* damiaoite (PtIn2): N12 lowest zone-centre optic mode frequency (negative when imaginary) 134.8 1/cm
* Y6C2NO3 (C2/m), external pressure of 6 GPa: r2SCAN meta-GGA average DOS within approximately ±0.4 eV of the Fermi level 0.129 states/eV per atom
* Co2Sn3Pb (Fmm2), external pressure of 2 GPa: DFT (PBEsol) (remark: without LO-TO splitting) ω_max(Γ) 222 1/cm
* AlBN2 (Pm): rev-vdW-DF2 lowest zone-centre optic mode frequency (negative when imaginary) 273.5 1/cm, orientation-averaged phonon thermal conductivity at 300 K 65.58 W/m·K, average lattice thermal conductivity of the isotopically pure crystal at 300 K 66.30 W/m·K
* Na2PbHgCl6 (R3), uniaxial strain ε = -1.5% along [1-100]: DFT (PBEsol) lowest zone-centre optic mode frequency (negative when imaginary) 49.71 1/cm, relative permittivity εr (electronic contribution, averaged over directions) 3.894, orientationally averaged refractive index in the long-wavelength limit 1.973
* SrSb2SnO6 (R3), external pressure of 4 GPa: HSE06 hybrid DFT computed band gap 3.79 eV
* ZrTaGa (P4/nmm): WC average DOS within approximately ±0.2 eV of the Fermi level 0.818 states/eV per atom
* ScYPt2 (P4/mmm): HSE06 hybrid DFT lowest zone-centre optic mode frequency (negative when imaginary) 66.05 1/cm
* Ba2TaO4 (I4/mmm), at 4 GPa: r2SCAN meta-GGA lowest zone-centre optic mode frequency (negative when imaginary) 97.93 1/cm
* AgPd2Pt5 (Amm2): WC (remark: doubtful: it includes the strain energy of another functional's geometry) enthalpy of mixing ΔH_mix from the Amm2 end members Ag3Pt5 and Pd3Pt5 -6.761 meV/atom
* TaZr2S6 (P-3m1): r²SCAN+rVV10 average DOS within approximately ±0.2 eV of the Fermi level 0.300 states/eV per atom
* Pd2Cu3In3 (P-62m): HSE06 hybrid DFT computed band gap 0.00 eV
* AlTeAt (P-1): HSE06+D3(BJ) V/N 34.5 A^3/atom
* Sr2MnSeO6 (I4/m), constrained to the Sr2MnTeO6 lattice: r²SCAN+rVV10 net magnetic moment μ 0.30 μB per atom
* NaHgI3 (C2/m): r²SCAN+SOC V/N 40.5 A^3/atom
* ordered AlP0.4As0.4Sb0.2 (R3m): r²SCAN+SOC direction-averaged hole mass mh (harmonic mean) 0.277 m_0
* Sr5Bi2O2 (P4/mmm): mBEEF ΔEf -1.86 eV per atom
* Mg4MoTeO10 (Amm2): DFT (PBEsol) ΔEf -2.16 eV per atom
* HfNb4 (R-3m): r2SCAN meta-GGA V/N 18.7 A^3/atom
* CdHgZn2S4 (P-42m): PET-OMat-S+D3(BJ) (machine-learned potential) C44 32.69 GPa, ν (Hill average) 0.344, polycrystalline longitudinal sound velocity 4.264 km/s, polycrystalline shear wave velocity 2.081 km/s, θD from elastic constants 247.2 K
* Al4Sn (I4/m): r2SCAN meta-GGA lowest zone-centre optic mode frequency (negative when imaginary) 121.9 1/cm
* ordered In0.8Al0.2P (Imm2): DFT (PBEsol) direction-averaged hole mass mh (harmonic mean) 0.185 m_0, G_VRH 34.56 GPa, polycrystalline Young's modulus (Hill) 89.10 GPa, max. Γ phonon freq. (computed cell) 412.9 1/cm, ν (Hill average) 0.289, Vickers hardness HV from an empirical formula 5.219 GPa
* VRuPt2 (P4/mmm): r2SCAN meta-GGA (remark: doubtful) V/N 14.2 A^3/atom
* ZrTe (P-6m2), +0.75% uniaxial strain along [11-20]: LAK V/N 25.2 A^3/atom [expt.: unstrained ZrTe (P-6m2): volume 23.68 Å³/atom (diffraction)]